Within r2SCAN, CeMo2Si2C in P4/mmm is found to have a largest atomic moment of 0.70 μB, a magnetisation of 0.00 T, a size of the spin polarisation at Fermi level of 0.00 % and a lead of parallel spins over the best other order of -29 meV per magnetic atom.
Within r²SCANh, tetragonal SnInCuSe4 in No. 82 is found to have a magnetic moment of 0.00 μB/atom.
Within B3LYP, KCu15Al16Se24S8 in P1 is found to have a theoretical band gap with spin-orbit coupling of 2.61 eV, a density of 4.13 g/cm³ and an energy above competing phases of 30 meV/atom.
tetragonal thallium indium selenide in No. 140 was studied in DD-r²SCANH with spin-orbit coupling, where its theoretical band gap equals 1.38 eV. When TlInSe2 (I4/mcm) is measured, the band gap is 1.1 eV.
Within r²SCAN+U, CaLaCoNbO6 in Pc is found to have a formation energy of -3.05 eV/atom.
orthorhombic PbIn4Sr3 in No. 63 was studied in r²SCAN+rVV10, where its magnetic moment equals 0.00 μB/atom.
PtGeTe in P213 was studied in HSE06, where its theoretical least direct gap equals 0.89 eV and its theoretical band gap with spin-orbit coupling equals 0.54 eV.
Within r²SCAN, against HSE06's band edges, cobalt incorporated on the aluminum sublattice (CoAl) in monoclinic AlGa3N4 in No. 6 is found to have a defect's donor level, below the conduction-band bottom of 2.90 eV, a defect's acceptor level, above the valence-band top of 1.95 eV and a defect's deepest level, from the nearer band edge of 1.76 eV.
Within r2SCAN, orthorhombic Pd2Mg10La in No. 69 is found to have a density of 3.47 g/cm³, an energy above competing phases of 39 meV/atom, a cohesive energy of 2.52 eV/atom and a states at Fermi level of 0.49 per eV per atom.
Within r²SCAN+rVV10, Mg3P2 in Ia-3 (no spin) is found to have a volume of 21.5 Å³/atom. As measured, Mg3P2 (Ia-3) has a volume of 21.65 Å³/atom (diffraction).
Within r2SCAN, interstitial Be in W5N6 in P63/mcm is found to have a binding energy of one added Be atom of -1.21 eV, a volume that one added Be atom takes up of 2.3 Å³ and a change of the cell's net moment with one Be atom added of 0.00 μB.
Sc3InS6 in R3 was studied in G0W0 with the Bethe-Salpeter equation (from r²SCAN), where its energy of the lowest direct exciton by G0W0 and the Bethe-Salpeter equation equals 2.93 eV and its theoretical binding energy of the exciton that the optical gap counts equals 0.21 eV.
Within LDA, PdAl in P213 is found to have a density of 7.97 g/cm³, an energy above competing phases of -99 meV/atom and a states at Fermi level of 0.25 per eV per atom. Experiment gives PdAl (rhombohedral, R-3) a density of 7.75 g/cm³ (298 K, X-ray density, X-ray diffraction).
a cubic WZr7N8(100) slab in No. 225 was studied in r²SCAN+rVV10, where its surface energy equals 1.81 J/m2.
monoclinic Hf8C3N4 in No. 12 was studied in r2SCAN, where its shear modulus equals 174 GPa and its Young's modulus equals 421 GPa.
tetragonal CuRbF5 in No. 123 was studied in r2SCAN, where its formation energy equals -1.88 eV/atom.
Bi2Sb2S3 in R-3m was studied in HSE06 with spin-orbit coupling, where its excess of the least direct gap over the band gap by HSE06 with spin-orbit coupling equals 0.00 eV and its narrowing of HSE06's band gap by spin-orbit coupling equals -0.20 eV.
Within r2SCAN, rock-salt ScC in Fm-3m is found to have a density of 3.70 g/cm³, an energy above competing phases of 346 meV/atom, a cohesive energy of 6.07 eV/atom and a states at Fermi level of 0.68 per eV per atom. When it is measured, the density is 3.59 g/cm³.
Within HSE06, rhombohedral Nb3TiO6 in No. 148 is found to have a magnetic moment of 0.00 μB/atom.
orthorhombic Ti2LuNaO6 in No. 31 (ion: H, by: interstitial, directions: 1) was studied in a search for hops corrected in HSE06 (with a learned potential, which alone relaxed some or all structures), where its migration barrier for interstitial H along the easiest path, by HSE06 equals 0.607 eV.
a tetragonal Pd4Se(211) slab in No. 114 was studied in r²SCAN+rVV10, where its surface energy equals 1.51 J/m2.
Within BEEF-vdW, on RPBE's structures, a rhombohedral ZrHf2N2(0001) slab in No. 166 (slab: large) is found to have an adsorption energy of O by BEEF-vdW of -3.58 eV.
Within HSEsol, monoclinic ZnHg11Cs12Sb12Se36 in No. 8 is found to have a magnetic moment of 0.00 μB/atom.
Within learned potential, on a structure that it relaxed and DFT didn't, a tetragonal Bi4Au2Sr(110) slab in No. 136 (slab: large) is found to have an adsorption energy of OH by a learned potential, on a structure that it relaxed and DFT didn't of 0.46 eV, an adsorption energy of OOH by a learned potential, on a structure that it relaxed and DFT didn't of 4.15 eV and an adsorption energy of OH less that of OOH by a learned potential, on a structure that it relaxed and DFT didn't of -3.689 eV.